crystal	space group	system	theory	remark	result	lab value
SrH4O3	Pmc21	-	HSE06@PBE	-	calculated band gap 6.25 eV	-
ferroelectric orthorhombic HfO2	-	under an applied pressure of 10 GPa	PBEsol	-	average electron effective mass 1.57 mₑ	-
NaBaV2O6	P4/mmm	-	PBE+U	-	heat of formation -2.54 eV per atom	-
La2FeScO6	R-3	-	PBE	not the ground state	calculated density 6.069 g/cm³; average nearest-neighbor distance 2.113 Å; length of lattice vector a 5.726 Å; lattice parameter c 13.72 Å; mean bond length between the Sc site and its 6 nearest neighbours 2.095 Å	-
Sr2OI2	Cmmm	-	PBEsol	-	calculated direct band gap 2.725 eV	-
ordered CdS0.5Se0.25Te0.25	Cm	-	PBEsol	-	directionally averaged hole effective mass (harmonic mean) 0.196 mₑ	-
ZnSn3O4	P4mm	-	rev-vdW-DF2	-	heat of formation -1.36 eV per atom	-
ordered Mg0.5Zn0.5	Pm-3m	-	PBE	-	density of states N(E) averaged over approximately EF ± 0.2 eV 0.329 states/eV per atom; avg. Fermi velocity vF 13.01 10⁵ m/s; relative total energy (P63/mmc phase taken as zero) 4.89 meV/atom	-
Hf3Sn3N8	P-6	-	r2SCAN	without LO-TO splitting	highest optical phonon frequency at Γ 805 cm-1	-
cubic CoSe2	Pa-3	-	PBEsol	-	volume per atom 15.7 Å3/atom	volume 16.76 Å³/atom (diffraction)
Pb2ScTaO6	Amm2	-	PBE	-	calculated direct band gap 2.921 eV	-
GaAlN2	P3m1	+1% uniaxial strain along [11-20]	PBEsol	-	static relative permittivity 9.5	-
HfGeSi4N8	Pm	-	SevenNet-l3i5+D3(BJ) (machine-learned potential)	-	wavenumber of the lowest-lying optical phonon at the Brillouin zone centre (negative if imaginary) 58.52 cm-1	-
Mg2Pb	Fm-3m	-	r2SCAN	-	calculated band gap 0.25 eV	-
TaTi3Si4	Pmmm	(001) in-plane biaxial strain of -0.8%	r2SCAN	-	longest Ti–neighbour distance in the first coordination sphere 2.912 Å; strain along the (001) plane normal 0.752 %	-
CsScPBr	R3m	-	PBE	-	wavenumber of the lowest-lying optical phonon at the Brillouin zone centre (negative if imaginary) 54.88 cm-1; mean electronic dielectric constant ε∞ 6.153; long-wavelength index of refraction (isotropic average) 2.480	-
ordered In1.5Al0.5BN3	Cm	-	r2SCAN	-	directionally averaged hole effective mass (harmonic mean) 0.430 mₑ	-
MoVS3Te	P3m1	+2.4% biaxial (0001) strain at constant perpendicular cell length	PBE+D3(BJ)	doubtful: the average over energy may be far from the value at the Fermi level itself, and can even change the other way	density of states N(E) averaged over approximately EF ± 0.2 eV 0.398 states/eV per atom; spin polarization near EF -59.93 %	-
Ti3W4	Fmmm	-0.8% [001] uniaxial strain	PET-MAD-S 1.6 (machine-learned potential)	-	volume per atom 16.2 Å3/atom	-
ordered Sn0.5Si0.5O2	P2	-	PBE+D3(BJ)	-	heat of formation -1.93 eV per atom	-
TiNbO4	I-4m2	-	SevenNet-0 (machine-learned potential)	-	heat of formation -2.76 eV per atom	-
HfSnSi2O8	Pm	(001) in-plane biaxial strain of +1%	PBEsol	-	length of lattice vector a 4.492 Å; lattice parameter b 2.995 Å; lattice parameter c 9.016 Å; calculated density 6.590 g/cm³; average nearest-neighbor distance 1.864 Å; shortest bond length from Si to its first coordination sphere 1.755 Å	-
Na8IrPtO8	P4/m	+2.4% [110] uniaxial strain	PET-OMAD-S (machine-learned potential)	-	strain energy 1.842 meV/atom; applied uniaxial stress (σ > 0 for tension) 1.677 GPa	-
CdI2-type MgCl2	-	-	rev-vdW-DF2	-	volume per atom 22.1 Å3/atom	volume 22.68 Å³/atom (diffraction)